[r2SCAN meta-GGA] fluorite-type AuIn2(111), 3.8 Å thick film (remark: doubtful): DOS within ~0.2 eV of EF = 0.394 states/eV per atom
[MACE-MPA-0+D3(BJ) (machine-learned potential)] cubic Li6ZnCl8 in No. 225, neutral vacant Cl site (VCl) (6-fold site), 30-atom cell, μi = μi(pure element): ΔEf = 3.6 eV
[DFT (PBEsol)] monoclinic In2Al5(100) in No. 12, 4.5 Å thick film (remark: doubtful): DOS within ~0.2 eV of EF = 0.538 states/eV per atom
[r2SCAN+D3(BJ)] BN, S substituting for N in a sheet, 1 in 16 (remark: doubtful): electron affinity (EA) = 2.1 eV
[PBE+D3] orthorhombic Sb2SeSI2 in No. 26: average electron effective mass = 0.32 m_e
[DFT (PBE)] R8 germanium in No. 148, substitutional P (PGe) (site 2 of 2), 1/32 substitution: DOS within ~0.4 eV of EF = 0.194 states/eV per atom
[DFT (PBE)] monoclinic ordered Ga0.5Al0.5As in No. 5, Zn substitutional on Ga (ZnGa) (site 1 of 2), 11.1% Zn doping: lattice parameter a = 12.83 Å, lattice parameter b = 5.751 Å, c-axis lattice parameter = 8.132 Å, avg. dopant–NN distance (4 neighbors) = 2.470 Å, volume change per atom = -0.269 %
[r2SCAN meta-GGA] tetragonal strontium titanate(100), 11.1 Å thick film: E_vac − E_VBM = 6.5 eV [experimental value: SrTiO3 (cubic perovskite, Pm-3m): ionisation energy = 7.5 eV ((001) face, photoelectron spectroscopy)]
[DFT-LDA] P, Si substituting for P in a sheet, 1 in 32: electron affinity (EA) = 5.3 eV
[DFT (PBEsol)] orthorhombic NaGeNO in No. 29: enthalpy of formation = -1.1 eV per atom
[DFT (PBE)] hexagonal HfTiSbP in No. 186, C substitutional on P (CP), 1/8 substitution: energy of substitution = 1.4 eV
[r2SCAN+rVV10] orthorhombic antimony selenide in No. 62, freestanding sheet, 2-layer: electron affinity (EA) = 4.2 eV [experimental value: Sb2Se3 (Pnma): electron affinity = 4.15 eV]